Computed values

At the MN15 level, C9H4Cl3IO [P-1] shows a calculated band gap of 6.15 eV.
According to HSE06, HfCo4Ge3 [I4/mmm] (remark: doubtful: it relaxed to a cell whose proportions differ from the given one's by over 8%) has a calculated band gap of 0.00 eV.
According to TASK, SnGe4SeTe4 [I4/mmm] (remark: doubtful: the gap is so narrow that the bands may be crossed or inverted) has a calculated band gap of 0.09 eV.
At the HSE03 level, Y4SnAsS2 [P2/m] (on the lattice of Y4SnSbS2) shows a calculated band gap of 0.00 eV.
At the r2SCAN level, Mo2ZrVSe8 [Pmm2] shows a calculated band gap of 0.00 eV.
According to r2SCAN, HfZr2Ni4Ge4 [Immm] (uniaxial [100] strain of +1%) has a calculated band gap of 0.00 eV.
At the PBEsol+D3(BJ) level, C2H3AgClN [P21/m] (under an applied pressure of 1.5 GPa) shows a calculated band gap of 3.15 eV.
At the r2SCAN+rVV10 level, HfNbSe2Te2 [C2/m] (+0.5% biaxial strain parallel to (100)) shows a calculated band gap of 0.00 eV.
At the CAM-B3LYP level, wurtzite-stannite copper cadmium germanium sulfide [Pmn21] (+0.5% biaxial strain parallel to (010)) shows a calculated band gap of 4.54 eV. When unstrained Cu2CdGeS4 (orthorhombic wurtzite-like, Pmn21) is measured, the band gap is 2.05 eV (quoted from earlier experiment).
At the mBEEF level, In4Pd2GaAl [P-6m2] shows a calculated band gap of 0.00 eV.
According to TASK, Sr3Ge2O7 [I4/mmm] has a calculated band gap of 3.07 eV.
At the r2SCAN+SOC level, Ni2PtAl3 [P3m1] (-0.5% biaxial strain parallel to (10-10)) shows a calculated band gap of 0.00 eV.
At the LDA level, Ta3VAu2 [P1] shows a calculated band gap of 0.00 eV.
According to AM05, Ba2CuNi3P8 [P-4m2] (uniaxial [110] strain of -2.4%) has a calculated band gap of 0.00 eV.
According to CAM-B3LYP, Hg2SnSiP4 [C2] has a calculated band gap of 3.72 eV.
According to HSE06+D3(BJ), C2H10N2S5 [P21212] has a calculated band gap of 2.06 eV.